DFT results

As measured, IrO2 (P42/mnm) has a = 4.5, c = 3.15 Å (C4 (rutile) type) and a density of 11.66 g/cm³ (tetragonal). Calculations on rutile-type iridium oxide with r2SCAN meta-GGA yield a cell parameter a of 4.507 Å, a lattice parameter c of 3.178 Å, a calculated density of 11.54 g cm⁻³ and an avg. NN distance r_NN of 1.967 Å.

As measured, unstrained Nb3Te4 (P63/m) has a = 10.671, c = 3.647 Å (X-ray powder diffraction). Calculations on Nb3Te4 [P63/m] (under biaxial strain of +1% in the (0001) plane) with DFT (PBE) yield a cell parameter a of 10.90 Å, a lattice parameter c of 3.609 Å, a calculated density of 7.060 g cm⁻³, an avg. NN distance r_NN of 2.803 Å, a minimum first-shell coordination distance d_min of Te of 2.785 Å and a longest center-to-vertex distance in the Te coordination polyhedron of 3.018 Å.

Calculations on Li6Mn2CoO6 [C2/c] with PBE+U yield a cell parameter a of 11.77 Å, a lattice parameter b of 10.51 Å, a lattice parameter c of 5.419 Å and a cell angle beta (conventional cell) of 114.1 degrees.

Calculations on Pt3Cd3Sn2 [Pm] with DFT (PBEsol) yield a cell parameter a of 5.710 Å, a lattice parameter b of 4.300 Å, a lattice parameter c of 6.257 Å, a calculated density of 12.55 g cm⁻³, an avg. NN distance r_NN of 2.711 Å and a cell angle beta (conventional cell) of 92.52 degrees.